Calculated properties

InAl$_{3}$O$_{6}$ (space group #146), point defect Al$_\text{In}^{×}$, cell size N$_{atoms}$ = 40 by GGA-PBE -> average nearest-neighbor outward relaxation at the defect site -0.157 Å, maximum atomic displacement in the host lattice 0.218 Å
MnCoNi$_{6}$ (space group #123) by GGA-PBE -> average DOS within approximately ±0.4 eV of the Fermi level 1.159 states/eV per atom, spin polarization near E$_{F}$ -45.37 %, largest atomic spin magnetic moment 3.226 μB
BaSr$_{3}$F$_{4}$I$_{4}$ (space group #107) by GGA-PBEsol (remark: doubtful: it includes the strain energy of another functional's geometry) -> heat of formation -2.97 eV atom⁻¹
LiCa$_{2}$Mg (space group #225), (110) surface, film thickness 11.2 Å by GGA-PBE -> ⟨d$_{NN}$⟩ 3.323 Å, vertical distance between the film's topmost and bottommost nuclei 8.272 Å, minimum nearest-neighbour distance 3.312 Å
MnCo$_{3}$PtNi$_{3}$ (space group #115) by GGA-PBE -> net magnetic moment μ 1.17 μ_B/atom
WMoCuAl$_{5}$ (space group #123), point defect V$_\text{Cu}^{×}$, 32-atom supercell, elemental reference states by PET-MAD-S 1.6 (machine-learned potential) -> formation enthalpy 1.45 eV
ReTcO$_{6}$ (space group #123) by GGA-PBE -> average DOS within approximately ±0.4 eV of the Fermi level 0.260 states/eV per atom
Ti$_{2}$CO (space group #166), (11-20) surface, film thickness 4.5 Å by DFT-LDA -> WF 3.63 eV
ZrTi2 (space group P6/mmm), Y substituting for Zr, 16.7% Y by GGA-PBEsol -> average DOS within approximately ±0.4 eV of the Fermi level 1.122 states/eV per atom
AuCu (space group #187) by GGA-PBE -> calculated energy gap 0.00 eV
Hf2AsO2Cl (space group P21) by GGA-PBE -> heat of formation -2.24 eV atom⁻¹
D023 ZrAl$_{3}$ (space group #139), (100) surface, film thickness 10.0 Å by r²SCAN -> calculated energy gap 0.00 eV [experiment: bulk ZrAl3 (tetragonal, I4/mmm): band gap 0 eV (a metal, no gap)]
Ba$_{2}$Te$_{3}$ (space group #109), (110) surface, film thickness 9.4 Å by GGA-PBE -> valence band maximum below the vacuum level 4.39 eV
HfTiN$_{2}$ (space group #12), (010) surface, film thickness 7.7 Å by DFT-LDA -> surface formation energy 3.26 J m-2
CaLaCd$_{2}$ (space group #225), point defect La$_\text{Cd}^{×}$, cell size N$_{atoms}$ = 32 by GGA-PBEsol -> average DOS within approximately ±0.4 eV of the Fermi level 0.826 states/eV per atom
Ru$_{3}$IrO$_{8}$ (space group #12) by GGA-PBE (remark: doubtful: the average over energy may be far from the value at the Fermi level itself, and can even change the other way) -> average DOS within approximately ±0.4 eV of the Fermi level 0.579 states/eV per atom
SnGeSeS$_{3}$ (space group #6) by r²SCAN+D3(BJ) (remark: doubtful) -> hole effective mass (harmonic mean over directions) 0.737 m0
TiTaAl4 (space group Amm2) by AM05 (remark: doubtful: it includes the strain energy of another functional's geometry) -> heat of formation -0.29 eV atom⁻¹
α-Si$_{3}$N$_{4}$ (space group #159) by GGA-PBE (remark: doubtful: it includes the strain energy of another functional's geometry) -> heat of formation -1.00 eV atom⁻¹ [experiment: formation enthalpy -828.7 kJ/mol, or -1.227 eV/atom (powder, 298.15 K, fluorine combustion calorimetry)]
Ge$_{2}$Si$_{3}$C$_{3}$Sn$_{2}$ (space group #156) by PET-MAD-S 1.6 (machine-learned potential) -> arithmetic mean of the Voigt and Reuss shear moduli 64.92 GPa, polycrystalline Young's modulus (Hill) 163.8 GPa, c$_{11}$ 201.6 GPa, c$_{12}$ 68.20 GPa, c$_{13}$ 60.11 GPa, c$_{33}$ 253.4 GPa
Na$_{4}$ZnCdS$_{4}$ (space group #23) by GGA-PBEsol -> heat of formation -0.93 eV atom⁻¹
ZnGeCl$_{6}$ (space group #5), sheet, thickness of 2 layers by r²SCAN+rVV10 -> electron affinity (EA) 4.99 eV
HfZrO$_{4}$ (space group #88) by WC -> calculated energy gap 4.23 eV
Pt2GeSi (space group Pmma), (100) surface, 7.3 Å film by DFT-LDA -> WF 5.22 eV